First-principles data

When a two-atom system of uncharged Li and Tl in free space (CM-frame energies, classical scattering off the repulsive wall of the lowest electronic state found) is calculated with scalar-relativistic Hartree-Fock (remark: not checked against measurements), the diffusion cross-section Q⁽¹⁾ at E = 100 eV is 2.43 Å², the diffusion cross-section Q⁽¹⁾ at E = 300 eV is 1.28 Å², the diffusion cross-section Q⁽¹⁾ at E = 1000 eV is 0.564 Å² and the diffusion cross-section Q⁽¹⁾ at E = 3000 eV is 0.237 Å². When monoclinic P21/c HfO₂ with 12.5% cation-site B doping and 3.12% of O sites vacant for charge compensation (zero stress, one Hf₂₈B₄O₆₂ special quasirandom structure (SQS)) is calculated with HSE06 on r2SCAN+rVV10 geometries (remark: not checked against measurements), the computed energy gap (counting any defect levels) is 5.64 eV. We ran r2SCAN+rVV10 on aniline adsorbed on bare NiAl(110) (coverage 1.08 per nm², intact) (remark: this method missed its lab check) and found that its Ead (negative values indicate attraction to the surface) is -1.10 eV. We ran r2SCAN+rVV10 on a surface Si atom (bonded to 3 Co and 2 Si, and to Cl and Ta of the adsorbate; level with the adsorbate-free surface's top heavy atom) beside reacted TaCl5 (split into Cl3Ta (on Co and Si), Cl (on Si) and Cl (on Co and Si)) on CoSi₂(111) (bare, Si-Co-Si termination) (surface coverage 0.91 nm⁻²) (remark: other products may be lower) and found that its smallest bonded Si–Co distance is 2.19 Å, its d_max(Si–Co) is 2.34 Å, its shortest Si–Si bond length is 2.51 Å, its longest Si–Si bond length is 2.54 Å, its Si–Cl bond length to the adsorbate is 2.19 Å and its Si–Ta bond length to the adsorbate is 2.63 Å. We ran HSE06 hybrid DFT on As-doped wurtzite Al₀.₇₅Sc₀.₂₅N (2.08% anion substitution) (zero stress, one Al₃₆Sc₁₂N₄₇As special quasirandom structure (SQS)) and found that its low-frequency dielectric constant for E ⊥ c, clamped cell is 9.15 and its static relative permittivity εr along c at constant strain is 12.29. When randomly distributed substitutional Ir on Al sites in Al₃Ir (P6₃/mmc, hexagonal) (8% of Al sites, equivalent to 6.2 per 100 total lattice sites) is calculated with DFT (PBEsol) (remark: the perfect host distorts too; many defects may have changed form on relaxing), the crystallographic density Dx is 8.57 g/cm^3 and the ΔV/V0 vs. the defect-free crystal with equal site count (uncertainty ≥ 0.5 percentage points) is 0.0 %. We ran HSE06 on r2SCAN+rVV10 geometries on wz-AlN:Zn,Hf with 25% Zn and 25% Hf as percentages of all cation sites (0 GPa, one Al₂₄Zn₁₂Hf₁₂N₄₈ quasirandom supercell, lowest of the unconstrained ferroelectric switching paths found, 48 formula units) (remark: not checked against measurements) and found that its polarization reversal barrier is 59.3 meV per formula unit. When interstitial H near the Si(001)/Al₂O₃ interface (6.4 Å into the amorphous Al2O3 from interface 2, the lower (001) face of Si against Al2O3, bonded to 1 O at charge +1, bonded to 2 Al at charge -1) is calculated with HSE06 hybrid DFT (remark: one site in one model), the total spin magnetic moment (q = -1) is 0.00 μB, the closest-neighbor bond length of the H atom, to Al, charge state -1 is 1.715 Å and the atomic charge of H in the intrinsic atomic orbital basis, charge state -1 is -0.25 e. We ran HSE06 on r2SCAN geometries on an O atom (neighbours Zn at 1.93 Å (which has 4 O), In at 2.09 Å (6 O), In at 2.22 Å (6 O); 3.24 Å from the defect) at an O vacancy (charge +1; the missing O was bonded to 1 In and 2 Zn; nearest metals Zn at 1.9 Å, In at 2.0 Å, Zn at 2.4 Å, Zn at 2.8 Å and In at 3.4 Å) in amorphous 1:1:2 indium-gallium-zinc oxide (remark: a learned potential made the glass; this form is never the stable one in HSE06) and found that its s-like net spin within the atom's PAW radius is 0.005 electrons and its on-site p spin magnetisation within the PAW radius is 0.056 electrons. We ran LAK on r2SCAN geometries on a Ga atom (bonded to 4 O; 3.19 Å from the defect) at an O vacancy holding one H (charge -1; as H on metal; the missing O was bonded to 1 In, 2 Ga and 1 Zn; nearest metals Ga at 1.7 Å, Ga at 1.7 Å, Zn at 1.9 Å, In at 2.6 Å and Ga at 3.2 Å) in amorphous 1:3:6 indium-gallium-zinc oxide (remark: such values missed their lab check; a learned potential made the glass; metals trap two of the electrons, and in HSE06 such forms are almost never as stable as charge +1) and found that its quadrupole interaction constant C_Q of the ⁷¹Ga nucleus is 9.5 MHz. When a C atom (in CH3; bonded to 3 H, and to 3 Ru of the surface) of the adsorbed product of the step SiMe3* → SiMe2* + Me* (earlier: SiMe3(NMe2) dissociates at its bond to NMe2) on clean Ru(0001) (surface coverage 0.99 nm⁻²) is calculated with RPBE ΔSCF on r2SCAN+rVV10 geometries (remark: not checked against measurements; the product may have lower forms), the C 1s core-level shift vs. C bound to 3 H and Si in gas-phase DMATMS after adding the work function of the adsorbate-free surface is -0.57 eV. When bond cleavage in adsorbed H₂O yielding OH* + H* on the Mo/Si termination of tetragonal MoSi₂(110) is calculated with rev-vdW-DF2 (remark: not checked against measurements), the surface reaction energy ΔE, each adsorbate in its own cell is -0.37 eV. We ran r2SCAN meta-GGA on fluorine incorporated in place of oxygen in an amorphous In-Ga-O network (In-to-Ga ratio of 1 to 2) (charge -1, as a fluoride ion, with two electrons trapped near it, with F bonded to Ga at 1.98 Å, Ga at 2.04 Å) (remark: a learned potential made the glass) and found that its highest local vibrational mode frequency of the defect (harmonic, frozen host) is 365 cm^-1 and its net Bader charge of that fluorine atom is -0.81 e. When scission of CH₃CNCH₃* into CH₃NCCH₂* and H* on the (011) face of IrSi terminated by Si (axes b < a < c) is calculated with r2SCAN+rVV10//rev-vdW-DF2 (remark: not checked against measurements), the surface reaction energy ΔE, each adsorbate in its own cell is 0.14 eV. When Si in place of one W atom in the top plane of the W(110) surface is calculated with rev-vdW-DF2 (remark: this method missed its lab check on pure metals), the E_sub (Si replacing W, solid Si and W as references) is -1.15 eV and the E_segr from a like site at 4.4 Å depth to this site (negative if exothermic) is -1.65 eV. We ran PBE0-D3(BJ) on the gas-phase reaction Sn(MeCp)2 → Sn(MeCp) + MeCp (remark: not checked against measurements) and found that its BDE_298 is 254.4 kJ mol⁻¹ and its molar reaction entropy Δ_rS_m at 298 K and 1 bar is 209 J/(mol K). We ran optB88-vdW//rev-vdW-DF2 on CH₃O adsorbed on Rh(111) already carrying 6.0 Cl adatoms per square nanometre (slab cell with a surface area of 1.01 nm²) (remark: the same calculation in rev-vdW-DF2 missed its lab check on clean surfaces) and found that its formation energy relative to CH₄(g), H₂O(g) and H₂(g) is 1.11 eV and its change in adsorption energy relative to the clean surface (positive = weaker binding) is 0.35 eV. When the aqueous cleavage of the Si-Si bond of SiH2-SiH2 in the ring SiH2(SiH2)3 (a cluster model of amorphous silicon) by F⁻ (3 additional explicit water molecules, 1 M etchant, associative pathway, not the lowest path found) is calculated with r2SCAN-D4/SMD//B3LYP-D4 (remark: this method missed its lab check), the Gibbs free energy barrier at 25 °C (largest rise from the reactants or any preceding minimum) is 48.0 kJ mol⁻¹. We ran CCSD(T) with measured sublimation enthalpies and rev-vdW-DF2's formation energy of the solid on the reaction 2 Ru(Me-amd)2(CO)2(g) + 4 SiHCl3(g) → Ru2Si3(s) + SiCl4(g) + 4 CH3NCCH2(g) + 4 HCN(g) + 4 CO(g) + 4 H2(g) + 8 HCl(g) (Me-amd: N,N'-dimethylacetamidinate) and found that its reaction enthalpy at 298 K is 16.73 eV. We ran r2SCAN meta-GGA on polar orthorhombic (Pca21) ZrO2 with Fe on 12.5% of the cation sites and compensating vacancies on 3.12% of the O sites (stress-free, one quasi-random Zr28Fe4O62 cell, uniform polarization reversal with oxygen crossing the cation planes, through Pbcm) (remark: not checked against measurements; includes an atom's hop to another site; an electronic state is unsure) and found that its polarization reversal barrier is 134.1 meV per formula unit, its reaction energy of polarization switching, E_final − E_initial, without dopant rearrangement is 22.2 meV per formula unit and its half the switched polarization along c is 74.3 μC/cm2. We ran r2SCAN-D4//ωB97X-D3(BJ) on free-electron capture by gas-phase H₂NCH₂CH₂NH₂ with loss of neutral CH₂NH₂ to form CH₂NH₂⁻ (parent molecule: ethylenediamine) (remark: not checked against measurements) and found that its thermochemical reaction threshold ΔE(0 K) is 3.55 eV. When Ni₂Si (Pnma, orthorhombic) (0.2 at.% Si-rich) is calculated with PBEsol + transition-state theory with r2SCAN vibrations (remark: the same calculation in r2SCAN missed its lab check on diffusion in compounds; a lower path may exist), the activation energy for net-transport (non-tracer) diffusion of Si along the c axis at 300 °C is 1.35 eV, the log₁₀ of the c-axis Si diffusivity for net mass transport (not the tracer diffusivity) in cm²/s at 100 °C is -24.2, the log₁₀ of the c-axis Si diffusivity for net mass transport (not the tracer diffusivity) in cm²/s at 300 °C is -17.5 and the log₁₀ of the c-axis Si diffusivity for net mass transport (not the tracer diffusivity) in cm²/s at 400 °C is -15.8. When costibite CoSbS (Pmn2₁, orthorhombic) (lattice parameters a < b < c) is calculated with r2SCAN meta-GGA, the lattice parameter a is 3.623 Å, the unit-cell parameter b is 4.845 Å and the lattice parameter c is 5.817 Å. As measured, it has a = 3.608, b = 4.873, c = 5.852 Å (diffraction, on the paper's own axes). We ran r2SCAN+rVV10 on a Hf atom (in C6H18HfN3; bonded to 3 N, and to 3 O of the surface) of the adsorbed product of the step Hf(NMe2)4 → Hf(NMe2)3* + NMe2* on HfO₂(-111) (monoclinic, clean surface) (surface coverage 0.76 nm⁻²) (remark: the product may have lower forms) and found that its smallest bonded Hf–N distance is 2.03 Å, its d_max(Hf–N) is 2.20 Å, its min. Hf-O bond length (to surface) is 1.97 Å, its longest Hf–O bond length to the surface is 2.37 Å and its perpendicular height above the outermost heavy atom of the adsorbate-free substrate is 1.1 Å. We ran scalar-relativistic r2SCAN on an isolated pair of neutral K and Y atoms (lowest electronic state found, classical scattering by the repulsive part of the potential, K striking Y at rest, by laboratory energy) (remark: not checked against measurements) and found that its −(1/N)(dE/dx)_n at E = 144 eV is 269 eV Å², its −(1/N)(dE/dx)_n at E = 432 eV is 468 eV Å², its −(1/N)(dE/dx)_n at E = 1440 eV is 766 eV Å² and its −(1/N)(dE/dx)_n at E = 4319 eV is 1100 eV Å². When C-site Ni in Ta₂C (P-3m1, trigonal) is calculated with PBEsol on r2SCAN geometries (remark: not checked against measurements), the Ni impurity formation energy, referenced to bulk Ni and diamond is 5.31 eV. When a pair made of Si-site Mg and Si-site B in quartz (SiO₂) (P3₂21, trigonal) (charge 0, spin 1/2, about C1 symmetry, nucleus: B with 3 O at 1.35 to 1.38 Å, part of the defect, 3.04 Å from the atom with the most spin) is calculated with HSE06 hybrid DFT (remark: in a test radical the isotropic part was over 25% off the all-electron value), the ¹¹B isotropic HFCC is -0.09 MHz and the ¹¹B anisotropic hyperfine constant b (A∥ = a + 2b) is 0.71 MHz. We ran ωB97X-D3(BJ) on gaseous CrBr2⁻ (sextet, anion of: chromium dibromide) and found that its zero-point energy is 0.037 eV. We ran PBE0-D3(BJ)/SMD//B3LYP-D4 on the aqueous cleavage of the Si-F bond of SiF3-F by HO2⁻ (keeping its O-O bond) (associative attack at 1 molar etchant, with 3 more water molecules included explicitly) (remark: this method missed its lab check) and found that its Gibbs energy of the fourth transition state relative to the separated reactants (Si-F breaks and 3 H transfers, 25 °C) is -27.1 kJ/mol and its ΔG(separated reactants → product complex) at 25 °C is -59.1 kJ mol⁻¹. We ran CCSD(T)//ωB97X-D3(BJ) on gaseous (CF3)2CHOH (name: hexafluoroisopropanol) (remark: not checked against measurements) and found that its EA_ad (rearranged anion structure) is 0.19 eV and its vertical detachment energy of the rearranged negative ion is 4.73 eV. We ran one-shot HSE06 on r2SCAN+rVV10 orbitals and geometries on a free-standing (110) slab of polar orthorhombic (Pca21) Hf₀.₅Zr₀.₅O₂ with 8 cation layers (spontaneous polarization along c, Hf/Zr/Hf/Zr plane sequence, top and bottom surfaces each with 4 H₂O added per 37 Å²) (remark: not checked against measurements; some molecules are loosely bound and turn easily; sensitive to the arrangement of H; the k-mesh can miss a band edge) and found that its mean ionization potential (IP) of the top and bottom surfaces is 7.58 eV, its electron affinity referenced to the mean vacuum level of the two surfaces is 1.63 eV and its computed energy gap (counting any surface states) is 5.94 eV. When C-site B in 4H-SiC (4H polytype, charge +1, spin 1, on the quasi-cubic site of C, about Cs symmetry, nucleus: Si with 3 C at 1.88 to 1.89 Å and 1 B at 1.93 Å, 1.93 Å from the atom with the most spin) is calculated with HSE06 hybrid DFT (remark: the ground state is unsure; the isotropic part lacks core polarization), the smallest-magnitude principal value of the ²⁹Si hyperfine tensor is 17.7 MHz, the ²⁹Si principal hyperfine coupling constant (intermediate in magnitude) is 17.8 MHz and the silicon-29 hyperfine interaction along the principal axis of strongest coupling is 18.9 MHz.